{"formula": "GeMoSi5Ti2", "sg": "C2, monoclinic", "xc": "PBEsol", "incompressibility [GPa]": 170}
{"formula": "As2Br2O6Ti", "sg": "P-3, trigonal", "xc": "rVV10", "incompressibility [GPa]": 48}
{"formula": "Hf3S5Se", "sg": "R3", "xc": "rVV10", "incompressibility [GPa]": 38}
{"formula": "Al2Ga2Se3Te3", "sg": "Cm, monoclinic", "xc": "r2SCAN+rVV10", "incompressibility [GPa]": 34}
{"formula": "Ga2In2S3Se", "sg": "P3m1, trigonal", "xc": "PET-MAD-S 1.6+D3(BJ) (machine-learned potential)", "incompressibility [GPa]": 34}
{"formula": "Ni3YZn2", "sg": "P6/mmm, hexagonal", "xc": "MACE-MPA-0 (machine-learned potential)", "incompressibility [GPa]": 106}
{"formula": "Cd4HgSSe4", "sg": "R3m, rhombohedral", "xc": "Stillinger-Weber (force field)", "incompressibility [GPa]": 55}
{"formula": "In2Mg", "sg": "I4/mcm, tetragonal", "xc": "PBEsol", "incompressibility [GPa]": 41}
{"formula": "indium phosphate", "sg": "I41/amd, tetragonal", "experiment": "InPO4 (Cmcm): bulk modulus = 97 GPa (powder, synchrotron XRD in a diamond anvil cell)", "xc": "PBEsol", "incompressibility [GPa]": 150}
{"formula": "Hf2Nb5S12Ta", "sg": "P1, triclinic", "xc": "PET-MAD-S 1.6 (machine-learned potential)", "incompressibility [GPa]": 66}
{"formula": "Ge2MoSi2W", "sg": "Cmmm, orthorhombic", "xc": "PBEsol", "incompressibility [GPa]": 205}
{"formula": "Cu2HgS2SeSnTe", "sg": "Cm, monoclinic", "xc": "PBEsol", "incompressibility [GPa]": 64}
{"formula": "SnTi2Zn2", "sg": "Cmmm, orthorhombic", "xc": "PBEsol", "incompressibility [GPa]": 118}
{"formula": "GaInMn2", "sg": "P4/mmm, tetragonal", "xc": "PET-OMat-S (machine-learned potential)", "incompressibility [GPa]": 84}
{"formula": "TiOs2Sn", "sg": "Fm-3m", "xc": "HISS", "incompressibility [GPa]": 284}
{"formula": "TaZr", "sg": "P4/nmm, tetragonal", "xc": "SOGGA", "incompressibility [GPa]": 130}